Calculated properties

- fluorite-type SrCl2, (111) face: r²SCAN ionization potential 7.55 eV
- Ba3Bi2TeO9 (P-3c1): r2SCAN+rVV10 energy of formation -2.17 eV per atom
- Bi2Sn2S5 (P-3m1, no. 164): r2SCAN+rVV10 net moment 0.00 μB per atom
- LaCdAsO (P4/nmm), temperature: 300, bands: hse06, carriers: holes, doping: 19: AMSET without the carriers' screening of phonons (r2SCAN's bands fitted to HSE06's, with spin-orbit coupling) Seebeck coefficient with 10¹⁹ holes per cm³ at 300 K by AMSET 208 μV/K, peak power factor with holes at 300 K by AMSET 4.3 μW/(cm K²), peak power factor with holes at 300 K by AMSET along the best axis 6.1 μW/(cm K²), ratio of the best axis's peak power factor with holes at 300 K by AMSET to the worst axis's at that doping 7.8, peak figure of merit with holes at 300 K for an assumed lattice 0.10
- La3MgO (Pm-3m, no. 221): r2SCAN+rVV10, quasi-harmonic to first order thermal pressure coefficient at 300 K by r2SCAN 1.85 MPa/K, mean Grüneisen parameter at 300 K by r2SCAN with dispersion forces 1.24, mean linear thermal expansion at 300 K by r2SCAN with dispersion forces 10.54 10⁻⁶/K
- ZrCu4Si2 (R-3m): r²SCAN net moment 0.00 μB per atom
- LiYPdGe2 (I-4m2): r²SCAN highest vibration at Γ, without the longitudinal shift 413 cm⁻¹, lowest optical vibration 104 cm⁻¹, frequency of Y in step with its own copies 117.5 cm⁻¹
- Rh6Zn5Ga (C2/m, no. 12), spin-orbit: if heavy: phonons alone in r2SCAN, at 300 K phonon-limited resistivity at 300 K in r2SCAN, with any correction for spin-orbit coupling 4.51 μΩ cm, mean free path of electrons at 300 K in r2SCAN, with any correction for spin-orbit coupling 20.9 nm
- RbGdW2O8 (C2/c, no. 15): r2SCAN+U bulk modulus 101 GPa
- SbO(PO4) (P2_12_12_1, no. 19): r²SCAN volume 13.3 Å³ per atom [measured: SbO(PO4) (C2/c): volume 12.35 Å³/atom (diffraction)]
- NbPd6Au (P4/mmm, no. 123), (112) face: r²SCAN surface energy 1.64 J/m²
- C5N4 (I-43m, no. 217), (110) face: r²SCAN surface energy 0.07 J/m²